Simulation summary

When Ba$_{3}$SrTe$_{2}$Se$_{2}$ (Pm, no. 6) is calculated with HSE06, the theoretical E$_{g}$ is 2.39 eV.
We ran r2SCAN+U on copper sesquioxide (R-3c, no. 167) and found that its theoretical E$_{g}$ is 0.92 eV.
We ran HSE06+D3 on PbPdO3 (R-3) and found that its theoretical E$_{g}$ is 2.27 eV.
We ran r2SCANh on Ta$_{7}$V$_{7}$MoPoO$_{40}$ (Cm, no. 8) and found that its theoretical E$_{g}$ is 3.24 eV.
When beryllium orthosilicate (I-42d, no. 122) is calculated with HSE06, the theoretical E$_{g}$ is 8.05 eV. In experiments on Be2SiO4 (R-3), the band gap is 8.5 eV (single crystal, 300 K, estimate from VUV reflection and luminescence excitation spectra).
When BaLaInTiO$_{6}$ (R3, no. 146) is calculated with HSE06, the theoretical E$_{g}$ is 5.01 eV.
We ran HSE06 on Bi$_{2}$Mn(TeO$_{6}$)(SeO$_{4}$)$_{2}$ (P-31c, no. 163) and found that its theoretical E$_{g}$ is 2.95 eV.
When Ba5Ca3Te8 (R-3m) is calculated with HSE06, the theoretical E$_{g}$ is 2.16 eV.